Task: estimate the PET-OMat-S (machine-learned potential) result for WHfSe<sub>4</sub> in Pmn2<sub>1</sub>, #31 (remark: doubtful: it includes the strain energy of another functional's geometry).
Answer: heat of formation -0.74 eV/atom

Q: What does LAK give for In<sub>2</sub>GaP<sub>2</sub>As in P3m1, #156?
A: The heat of formation is -0.44 eV/atom.

Q: What does DFT (PBE) give for orthorhombic CrVO4 in Cmcm (remark: not the ground state; doubtful: it includes the strain energy of another functional's geometry)?
A: The heat of formation is -2.22 eV/atom.

Task: estimate the DFT-LDA result for KRbAu2O4 in Amm2 (remark: doubtful: it relaxed to a cell whose proportions differ from the given one's by over 8%).
Answer: heat of formation -1.05 eV/atom

Q: What does DFT-LDA give for CoPdNi<sub>2</sub>Ge<sub>4</sub> in Pm, #6?
A: The heat of formation is -0.41 eV/atom.

Q: What does DFT-LDA give for SrCoSO<sub>2</sub> in P4/mmm, #123?
A: The heat of formation is -1.45 eV/atom.

Task: estimate the DFT (PBEsol) result for FeNiB2 in Pmc21.
Answer: heat of formation -0.40 eV/atom

Q: What does rev-vdW-DF2 give for NbSiC<sub>2</sub> in P6<sub>3</sub>mc, #186?
A: The heat of formation is 0.09 eV/atom.

Q: What does DFT (PBEsol) give for ordered InP<sub>0.25</sub>As<sub>0.75</sub> in Amm2, #38?
A: The heat of formation is -0.19 eV/atom.

Task: estimate the PBE+U result for Na<sub>4</sub>CrO<sub>4</sub> in P-1, #2.
Answer: heat of formation -1.91 eV/atom

Q: What does rVV10 give for ordered MnGeSeTe<sub>0.5</sub>S<sub>0.5</sub> in Pm, #6 (remark: not the ground state)?
A: The heat of formation is -0.19 eV/atom.

Q: What does LAK give for molybdenum monoarsenide in P6<sub>3</sub>/mmc, #194?
A: The heat of formation is -0.17 eV/atom.

Task: estimate the MACE-MPA-0 (machine-learned potential) result for RuCoB<sub>2</sub> in P2<sub>1</sub>/m, #11 (remark: doubtful: it relaxed to a cell whose proportions differ from the given one's by over 8%).
Answer: heat of formation -0.27 eV/atom

Q: What does DFT (PBE) give for ordered ScIn<sub>0.5</sub>Al<sub>0.5</sub>O<sub>3</sub> in R3, #146?
A: The heat of formation is -2.86 eV/atom.

Task: estimate the revPBE+D3(BJ) result for Na<sub>3</sub>Cl<sub>2</sub>Br in P-6m2, #187.
Answer: heat of formation -1.93 eV/atom

Task: estimate the TPSS result for rutile WO2 in P42/mnm (remark: doubtful: it includes the strain energy of another functional's geometry).
Answer: heat of formation -1.80 eV/atom
As measured, WO2 (P21/c) has a formation enthalpy of -589.6 kJ/mol, or -2.037 eV/atom (298 K, Kubaschewski thermochemical tables).

Task: estimate the DFT-LDA result for PbHfH6 in C2/m.
Answer: heat of formation -0.07 eV/atom

Task: estimate the rev-vdW-DF2 result for PbTiO<sub>2</sub>S in Pmm2, #25.
Answer: heat of formation -1.95 eV/atom

Q: What does PBE+D3(BJ) give for Al4Te2SeS in P3m1?
A: The heat of formation is -0.48 eV/atom.

Task: estimate the MACE-MPA-0 (machine-learned potential) result for ditin trioxide in P2<sub>1</sub>/c, #14.
Answer: heat of formation -1.59 eV/atom

Task: estimate the revPBE result for Ba5Ge3H in I4/mcm (remark: doubtful: it includes the strain energy of another functional's geometry).
Answer: heat of formation -0.48 eV/atom

Task: estimate the MS2 result for Mg<sub>4</sub>NSbCl<sub>2</sub> in I-4m2, #119 (remark: doubtful: it includes the strain energy of another functional's geometry).
Answer: heat of formation -0.86 eV/atom

Task: estimate the PBE+D3(BJ) result for ordered MoS<sub>0.75</sub>SeTe<sub>0.25</sub> in Cm, #8.
Answer: heat of formation -0.73 eV/atom

Q: What does r2SCAN meta-GGA give for Mg<sub>3</sub>ScGaO<sub>6</sub> in R3m, #160 (remark: doubtful: it includes the strain energy of another functional's geometry)?
A: The heat of formation is -2.97 eV/atom.

Task: estimate the LAK result for Fe<sub>2</sub>Pt<sub>3</sub>Ni<sub>3</sub> in P4mm, #99 (remark: doubtful: it includes the strain energy of another functional's geometry).
Answer: heat of formation -0.21 eV/atom

Q: What does WC give for Pt<sub>7</sub>Si<sub>4</sub> in Imm2, #44 (remark: doubtful: it includes the strain energy of another functional's geometry)?
A: The heat of formation is -0.56 eV/atom.

Task: estimate the DFT (PBE) result for CdAlS<sub>2</sub>Cl in P2/m, #10 (remark: doubtful: it includes the strain energy of another functional's geometry).
Answer: heat of formation -0.72 eV/atom

Q: What does SevenNet-l3i5 (machine-learned potential) give for BaSr2O3 in P-3m1 (P-3m1 order with 17% unlike pairs)?
A: The heat of formation is -2.63 eV/atom.

Q: What does MACE-MPA-0 (machine-learned potential) give for Fe<sub>2</sub>Ni<sub>3</sub> in I4/mmm, #139?
A: The heat of formation is -0.05 eV/atom.

Task: estimate the DFT-LDA result for CsNbSe<sub>3</sub> in Pm-3m, #221.
Answer: heat of formation -0.86 eV/atom

Task: estimate the SevenNet-0 (machine-learned potential) result for SrSn3Te4 in Pm-3m.
Answer: heat of formation -0.65 eV/atom

Q: What does DFT (PBE) give for Pb<sub>3</sub>SnTi<sub>2</sub>O<sub>9</sub> in P4/mmm, #123?
A: The heat of formation is -1.98 eV/atom.